Computed values

Li3Sc (Immm); DFT-PBEsol; DOS near E$_{F}$ (about ±0.4 eV) 0.899 states/eV per atom; direction-averaged Drude plasma frequency 2.811 eV; orientationally averaged ρλ figure of merit 17.35 10⁻¹⁶ Ω m²; mixing energy relative to Sc and Li in the P63/mmc structure 191.3 meV per atom
LiZrTa (P6$_{3}$/mmc); DFT-PBE; average volume per atom 18.2 A^3/atom
TiMoN$_{2}$ (P$\bar{3}$m1); DFT-PBEsol; Debye temperature from elastic wave velocities 859.0 K
ordered Ge$_{0.5}$Si$_{0.5}$O$_{2}$ (C222$_{1}$); MACE-MPA-0 (machine-learned potential); average volume per atom 15.7 A^3/atom
orthorhombic NiGe (100), 8.1 Å thick; MACE-MPA-0 (machine-learned potential); γ$_{surf}$ 1.57 J/m2
V$_{2}$AlO$_{4}$ (I4$_{1}$/amd), neutral vanadium vacancy (Vac$_{V}$), 28-atom supercell, referenced to the pure elements; DFT (r2SCAN) (remark: doubtful: it includes the strain energy of another functional's geometry); formation energy E$_{f}$ 2.86 eV
ordered Hf$_{0.25}$Zr$_{0.75}$O$_{2}$ (P$\bar{4}$m2), neutral Hf antisite on the Zr site (Hf$_{Zr}$) (site 1 of 2), 48-atom supercell, referenced to the pure elements; PET-OMat-S (machine-learned potential); formation energy E$_{f}$ -0.27 eV
ordered PtGe$_{0.5}$Si$_{0.5}$, thin (100)-oriented layer, ~8 Å thick ({110} of the parent tetragonal lattice), outermost Ge replaced by Ta; PW91; DOS near E$_{F}$ (about ±0.2 eV) 0.457 states/eV per atom
Ga4Al2As5N (Pm); revPBE+D3(BJ) (remark: doubtful: it includes the strain energy of another functional's geometry); excess enthalpy over a mechanical mixture of Pm Ga$_{2}$AlN$_{3}$ and Pm Ga$_{2}$AlAs$_{3}$ 103.6 meV per atom
Al2AsSb (P3m1), neutral As vacancy (site 3 of 3), 48-atom cell, from the pure elements; DFT-PBEsol (remark: doubtful); formation energy E$_{f}$ 3.31 eV
LiPd2Cu (Fm-3m); DFT-PBE; cell length a 6.006 Å; volumetric mass density 8.686 g cm⁻³; avg. NN distance r$_{NN}$ 2.601 Å; closest atom–atom distance 2.601 Å
HfZrN2 (P-6m2), O substituting for N, under -1.2% of biaxial strain in the (0001) plane, 25% O; PW91; DOS near E$_{F}$ (about ±0.4 eV) 0.312 states/eV per atom
Fe$_{2}$CoNiB$_{2}$ (110) (Fmm2), 7.1 Å thick; DFT-PBEsol; work function 4.63 eV
PbBr$_{2}$ (P6$_{3}$mc); HSE03; computed minimum direct band gap 3.133 eV [experiment: PbBr2 (Pnma): optical gap 3.93 eV (8 K, two-photon excitation spectroscopy)]
YAlSi (Cmcm), (100) surface, 4.0 Å film; DFT-PBE; work function 3.52 eV
CoCu4 (C2/m), (100) surface, 7.3 Å film; MACE-MPA-0 (machine-learned potential); γ$_{surf}$ 1.64 J/m2
InGaAlSb$_{3}$ (Pm); DFT (r2SCAN); formation enthalpy -0.23 eV atom⁻¹
TaC, thin (110)-oriented layer, around 8 angstroms thick, outermost tantalum swapped out for zirconium; optB88-vdW; DOS near E$_{F}$ (about ±0.2 eV) 0.268 states/eV per atom
Ti$_{2}$CO (10$\bar{1}$0) (R$\bar{3}$m), 5.2 Å thick; DFT-PBEsol; work function 4.07 eV
MgO (Fm-3m), (110) surface, 7.5 Å film; DFT-PBE; γ$_{surf}$ 2.16 J/m2 [experiment: MgO (Fm-3m): mean surface energy 1 J/m² (298 K, in vacuum or inert gas)]
Ta$_{3}$MoSe$_{5}$S$_{3}$, two-dimensional crystal; DFT-PBEsol; avg. NN distance r$_{NN}$ 2.480 Å; thickness excluding van der Waals radii 3.466 Å; cell length a 6.686 Å; unit-cell edge length b 6.691 Å; average bond length from Mo to its 6 closest atoms 2.507 Å; average bond length from Ta to its 6 closest atoms 2.528 Å
Zr2SnSiO8 (I-4m2), (100) surface, 10.2 Å film; DFT-PBE; ionization energy 6.85 eV
Cd$_{3}$S$_{2}$Se (P31m), neutral Se vacancy (V$_{Se}$), periodic cell with 36 atoms; DFT-PBEsol; mean outward relaxation of the nearest neighbours around the defect -0.290 Å; greatest distance moved by any host atom 0.636 Å
Cd$_{2}$Hg$_{3}$SeTe$_{4}$ (Imm2); DFT-PBEsol; formation enthalpy -0.24 eV atom⁻¹
Si2GeN4 (P21/m), C substituting for N (site 4 of 4), 1 in 16; DFT (LDA); substitution energy 3.94 eV
CdCl2-type CdBr2 (R-3m), sheet, 2 layers; r²SCAN+D3(BJ); electron affinity 3.83 eV
Hg2Zn3S5 (Cm), As substituting for S (site 2 of 5), 1 in 15; r²SCAN+D4 (remark: doubtful: it includes the strain energy of another functional's geometry); substitution energy 2.63 eV
PdAg3 (I4/mmm), (100) surface, 4.1 Å film; DFT (LDA) (remark: doubtful: it includes the strain energy of another functional's geometry); γ$_{surf}$ 1.48 J/m2
WS$_{2}$, two-dimensional crystal; DFT-PBEsol; electron affinity 3.96 eV
CaAg (R$\bar{3}$m); PBE+D3(BJ); DOS near E$_{F}$ (about ±0.4 eV) 0.682 states/eV per atom
GaB$_{2}$As$_{3}$ (P3m1), neutral interstitial Li atom (Li$_{i}$), periodic cell with 24 atoms; DFT-PBEsol; greatest distance moved by any host atom 0.119 Å
LaZn$_{3}$Pb$_{2}$ (P6/mmm); revTPSS (remark: doubtful); DOS near E$_{F}$ (about ±0.4 eV) 0.515 states/eV per atom